Calculated properties

[GGA-PBE] InBO3 (Pmmn): electron effective mass m* = 0.39 m_e
[GGA-PBEsol] tetragonal GeMoS8Y2 (I-4m2, No. 119), (001) plane strained biaxially by -3%, remaining dimensions unchanged: computed minimum direct band gap = 0.825 eV
[PET-OMat-S (machine-learned potential)] rhombohedral Al2BiP (R3m, No. 160): G_Hill = 27.00 GPa, polycrystalline Young's modulus (Hill) = 68.96 GPa, elastic modulus C11 = 89.66 GPa, elastic modulus C12 = 32.28 GPa, elastic modulus C13 = 29.11 GPa, elastic modulus C33 = 104.8 GPa
[LDA] tetragonal ordered Ge0.5Sn0.5F2 (P4/nmm, No. 129): atomic volume = 14.0 A^3/atom
[LDA] tetragonal MgO3Ti (P4mm, No. 99), at a pressure of 5 GPa: computed band gap = 2.53 eV; vs observed: MgO3Ti (geikielite, R-3) at ambient pressure: band gap = 3.7 eV
[HSE06@PBE] trigonal ordered ZrS1.8Se0.2 (P3m1, No. 156), in the unit cell of Sn5S9Se: computed band gap = 1.36 eV
[PET-MAD-S 1.6+D3(BJ) (machine-learned potential)] monoclinic ordered Sb2Se0.5Te2.5 (Cm, No. 8), at a pressure of 1 GPa: atomic volume = 31.2 A^3/atom
[vdW-DF] hexagonal GaHgTe2 (P-6m2, No. 187): electronic density of states near the Fermi level (within about 0.2 eV) = 0.120 states/eV per atom
[PBE+U] orthorhombic FeInO4Ti (Imma, No. 74): atomic volume = 12.6 A^3/atom
[rigid-ion Morse (force field)] cubic BaO3Zr (Pm-3m, No. 221), +1.5% isotropic strain within the (001) plane: frequency of the lowest Γ-point optical mode (negative values denote imaginary frequencies) = 128.3 cm-1
[GGA-PBEsol] hexagonal CrN (P-6m2, No. 187), in the unit cell of MoN: electronic density of states near the Fermi level (within about 0.2 eV) = 0.882 states/eV per atom, mean carrier speed at the Fermi energy = 2.731 10⁵ m/s, spin polarization near E_F = -7.54 %, maximum spin magnetic moment on a single atom = 0.291 Bohr magnetons; vs observed: unstrained CrN (orthorhombic, Pnma): ordered moment = 2.4 μB (for Cr)
[r²SCAN] cubic AlCo (Pm-3m, No. 221), in the unit cell of RuAl (remark: doubtful): spin polarization near E_F = 40.46 %, Poisson's ratio ν_H in the Hill approximation = 0.134
[PBE+U] hexagonal CCo3EuFe (P6/mmm, No. 191): maximum spin magnetic moment on a single atom = 6.720 Bohr magnetons
[SevenNet-0 (machine-learned potential)] hexagonal LaPt5 (P6/mmm, No. 191): atomic volume = 19.1 A^3/atom; vs observed: volume = 18.42 Å³/atom (diffraction)
[GGA-PBE] YScIn2N4 (Fmmm), +1.5% uniaxial strain along [010]: a = 6.638 Å, b-axis length = 9.686 Å, unit-cell parameter c = 13.17 Å, D_calc = 6.584 g cm⁻³, nearest-neighbor distance averaged over all atoms = 2.323 Å, smallest first-neighbour distance of nitrogen = 2.304 Å
[r²SCAN] Cs2CuInI6 (Fm-3m), at 2 GPa: atomic volume = 37.0 A^3/atom